Computed values

HSE gives Cu₃B₇O₁₃I boracite a computed lowest direct bandgap of 2.51 eV.

r2SCAN+rVV10 predicts that NdDyH₂I₄ in P6̄m2 (remark: 4f levels left out) has a computed lowest direct bandgap of 3.31 eV, a computed band gap with SOC of 2.95 eV and a computed direct gap E_g,dir with spin-orbit coupling included of 3.19 eV.

r2SCAN+rVV10 predicts that NaCa2ScTe4 in P2/m has a computed lowest direct bandgap of 0.75 eV and a computed band gap with SOC of 0.49 eV.

HSE gives MgNi₂IrO₆ in R3 a computed lowest direct bandgap of 1.05 eV.

r²SCAN predicts that TlLuBeS₃ in Cmcm has a computed lowest direct bandgap of 2.84 eV and a computed band gap with SOC of 2.34 eV.

When Sr2Sb2O2S3 (P21/c) is measured, the band gap is 2.44 eV (powder, diffuse reflectance). HSE gives Sr₂Sb₂O₂S₃ in C2/m a computed lowest direct bandgap of 1.75 eV, a computed band gap with SOC of 1.59 eV and a computed direct gap E_g,dir with spin-orbit coupling included of 1.70 eV.

r2SCAN+U gives MnO(PO4) in C2/c a computed lowest direct bandgap of 0.62 eV.

HSE gives C₁₅H₁₉NO in P1̄ a computed lowest direct bandgap of 3.55 eV and a computed band gap with SOC of 3.36 eV.